Calculated properties

According to r²SCAN, Al-site Zn (next to 4 Sb) in Al₂GaPSb₂ (space group #156) (1 out of 18) has a unit cell dimension a of 4.192 angstrom, a unit-cell parameter c of 10.34 angstrom, a doped-site bond distance d_avg, averaged over the 4 nearest neighbours of 2.582 angstrom and a change in average atomic volume of -0.438 %.

According to r²SCAN, In-site Ca (site 1 of 2) in bixbyite In₂O₃ (1 out of 16) has a unit cell dimension a of 10.19 angstrom, a doped-site bond distance d_avg, averaged over the 6 nearest neighbours of 2.323 angstrom and a change in average atomic volume of 0.946 %.

According to r²SCAN, Hf-site Zr in PtHfSr (space group #129) (1 out of 8) has a unit cell dimension a of 4.701 angstrom, a unit-cell parameter c of 7.384 angstrom, a doped-site bond distance d_avg, averaged over the 4 nearest neighbours of 2.698 angstrom and a change in average atomic volume of 0.184 %.

According to r²SCAN, Co-site Al in CoIr₇ (space group #225) (1 out of 4) has a unit cell dimension a of 7.647 angstrom, a doped-site bond distance d_avg, averaged over the 12 nearest neighbours of 2.719 angstrom and a change in average atomic volume of 0.203 %.

At the r²SCAN level, NiNb₃Se₆ (space group #182) (remark: not the ground state) shows a unit cell dimension a of 6.047 angstrom and a unit-cell parameter c of 12.58 angstrom.

According to r²SCAN, Mg-site Zn in MgCa₃O₄ (space group #47) (1 out of 4) has a unit cell dimension a of 3.283 angstrom, a unit cell dimension b of 4.712 angstrom, a unit-cell parameter c of 6.593 angstrom, a doped-site bond distance d_avg, averaged over the 6 nearest neighbours of 2.316 angstrom and a change in average atomic volume of 0.032 %.

According to PBEsol, half-Heusler MgLiAs has a unit cell dimension a of 6.153 angstrom, a density of 3.027 g/cc, a mean nearest-neighbour distance of 2.664 angstrom and an avg. distance from As to its 8 NNs of 2.664 angstrom. In the lab, it shows a = 6.22 Å (MgAgAs type).

According to r²SCAN, Ba substituting for La in LaNi2O4 (space group C2/c) (1 in 4) has a unit cell dimension a of 8.361 angstrom, a unit cell dimension b of 9.635 angstrom, a unit-cell parameter c of 5.872 angstrom, a doped-site bond distance d_avg, averaged over the 8 nearest neighbours of 2.716 angstrom and a change in average atomic volume of 2.965 %.

At the r²SCAN level, ordered ScRu₂Ga₀.₅Al₀.₅ (space group #123) shows a unit cell dimension a of 4.370 angstrom and a unit-cell parameter c of 6.183 angstrom.

According to r²SCAN, N-site Si (next to 3 In and 3 Sc) in In₂Sc₂YN₅ (space group #160) (dopant: Si, 20%) has a unit cell dimension a of 3.316 angstrom, a unit-cell parameter c of 44.42 angstrom, a doped-site bond distance d_avg, averaged over the 6 nearest neighbours of 2.844 angstrom and a change in average atomic volume of 12.12 %.

At the HSE06 level, BaH₂TeO₂F₄ (space group #31) shows a unit cell dimension a of 8.341 angstrom, a unit cell dimension b of 7.136 angstrom and a unit-cell parameter c of 4.720 angstrom. In the lab, BaH2TeO2F4 (Pmn21) shows a = 7.501, b = 8.652, c = 4.214 Å (300 K, X-ray diffraction, on the paper's own axes).

At the r²SCAN level, In-site Cd (site 2 of 4) in In₄NAs₃ (space group #4) (1 out of 16) shows a unit cell dimension a of 7.157 angstrom, a unit cell dimension b of 7.120 angstrom, a unit-cell parameter c of 7.138 angstrom, a doped-site bond distance d_avg, averaged over the 2 nearest neighbours of 2.415 angstrom and a change in average atomic volume of 0.046 %.

At the r²SCAN level, Hf-site Ti in ordered Hf₀.₂₅Zr₀.₇₅N (space group #187) (1 out of 4) shows a unit cell dimension a of 3.163 angstrom, a unit-cell parameter c of 10.92 angstrom, a doped-site bond distance d_avg, averaged over the 6 nearest neighbours of 2.242 angstrom and a change in average atomic volume of -0.995 %.

According to r²SCAN, In-site Pb (site 1 of 3) in GaIn₆As₇ (space group #119) (1 out of 12) has a unit cell dimension a of 4.294 angstrom, a unit-cell parameter c of 42.72 angstrom, a doped-site bond distance d_avg, averaged over the 4 nearest neighbours of 2.783 angstrom and a change in average atomic volume of 1.785 %.

According to r²SCAN, B-site O (6-fold site) in Ru₂B₃ (space group #194) (1 out of 24) has a unit cell dimension a of 2.912 angstrom, a unit-cell parameter c of 12.79 angstrom, a doped-site bond distance d_avg, averaged over the 6 nearest neighbours of 2.210 angstrom and a change in average atomic volume of 0.447 %.

At the r²SCAN level, ordered NbW₀.₅Mo₀.₅ (space group #123) shows a unit cell dimension a of 3.221 angstrom and a unit-cell parameter c of 6.449 angstrom.

At the r²SCAN level, Zn-site Cu in ZnGeSn₂O₆ (space group #146) (1 out of 4) shows a unit cell dimension a of 5.421 angstrom, a unit-cell parameter c of 14.11 angstrom, a doped-site bond distance d_avg, averaged over the 6 nearest neighbours of 2.414 angstrom and a change in average atomic volume of 0.144 %.

According to r²SCAN, LaAu5Ga2Sn (space group P4/mmm) has a unit cell dimension a of 4.532 angstrom and a unit-cell parameter c of 8.827 angstrom.

According to r²SCAN, Sb-site Cd in Nb₅Ge₂Sb (space group #69) (1 out of 4) has a unit cell dimension a of 9.632 angstrom, a unit cell dimension b of 9.633 angstrom, a unit-cell parameter c of 12.13 angstrom, a doped-site bond distance d_avg, averaged over the 10 nearest neighbours of 2.883 angstrom and a change in average atomic volume of -0.121 %.

According to HSE06, vanadium-site Ni in scheelite-type VYO₄ (dopant: Ni, 10%) has a unit cell dimension a of 5.018 angstrom and a unit-cell parameter c of 11.21 angstrom.

At the r²SCAN level, AlZn₂SrGe (space group #5) shows a unit cell dimension a of 5.999 angstrom, a unit cell dimension b of 11.16 angstrom, a unit-cell parameter c of 4.203 angstrom, a density of 5.257 g/cc, a mean nearest-neighbour distance of 2.696 angstrom and an avg. distance from Ge to its 5 NNs of 2.627 angstrom.

At the HSE06 level, TiFe₂O₅ (space group #15) shows a unit cell dimension a of 10.14 angstrom, a unit cell dimension b of 5.001 angstrom and a unit-cell parameter c of 7.026 angstrom.

At the r²SCAN level, Hf₃N (space group #167) shows a unit cell dimension a of 5.562 angstrom and a unit-cell parameter c of 15.53 angstrom.

At the PBEsol level, Y-site Ca in YRbO₂ (space group #166) (1 out of 7) shows a unit cell dimension a of 3.474 angstrom, a unit-cell parameter c of 19.29 angstrom, a doped-site bond distance d_avg, averaged over the 6 nearest neighbours of 2.393 angstrom and a change in average atomic volume of 0.441 %.

According to r²SCAN, Sn substituting for As (site 1 of 3) in Ba2AuCu3As4 (space group C222) (1 in 12) has a unit cell dimension a of 6.376 angstrom, a unit cell dimension b of 6.394 angstrom, a unit-cell parameter c of 10.30 angstrom, a doped-site bond distance d_avg, averaged over the 4 nearest neighbours of 2.668 angstrom and a change in average atomic volume of 1.355 %.

At the r²SCAN level, N-site C (4-fold site) in NaN₃ (space group #166) (1 out of 39) shows a unit cell dimension a of 3.607 angstrom, a unit-cell parameter c of 15.34 angstrom, an average distance from the dopant site to its nearest neighbor of 1.214 angstrom and a change in average atomic volume of 0.363 %.

At the r²SCAN level, WK₂Cl₄Br₂ (space group #87) shows a unit cell dimension a of 6.922 angstrom and a unit-cell parameter c of 10.55 angstrom.

According to r²SCAN, Ga substituting for In in Zr2AgIn (space group I4/mmm) (1 in 8) has a unit cell dimension a of 4.412 angstrom, a unit-cell parameter c of 8.505 angstrom, a doped-site bond distance d_avg, averaged over the 12 nearest neighbours of 3.039 angstrom and a change in average atomic volume of -0.879 %.

At the r²SCAN level, C-site N (site 2 of 3) in GeSi₅C₅Sn (space group #143) (1 out of 30) shows a unit cell dimension a of 5.675 angstrom, a unit-cell parameter c of 5.421 angstrom, a doped-site bond distance d_avg, averaged over the 4 nearest neighbours of 1.958 angstrom and a change in average atomic volume of -0.068 %.

At the HSE06+D3 level, In-site Co in beta-InSe (1 out of 16) shows a unit cell dimension a of 4.031 angstrom, a unit-cell parameter c of 16.98 angstrom, a doped-site bond distance d_avg, averaged over the 4 nearest neighbours of 2.508 angstrom and a change in average atomic volume of -1.197 %.

According to r²SCAN, Rh₄YMgSb₂ (space group #166) has a unit cell dimension a of 4.444 angstrom, a unit-cell parameter c of 24.48 angstrom, a density of 9.142 g/cc, a mean nearest-neighbour distance of 2.647 angstrom and a closest atom–atom distance of 2.493 angstrom.

At the r2SCAN+D3(BJ) level, Ti-site Ta in ordered Hf₀.₅Ti₀.₅Se₂ (space group #10) (1 out of 4) shows a unit cell dimension a of 6.139 angstrom, a unit cell dimension b of 3.641 angstrom, a unit-cell parameter c of 6.316 angstrom, a doped-site bond distance d_avg, averaged over the 6 nearest neighbours of 2.588 angstrom and a change in average atomic volume of -0.057 %.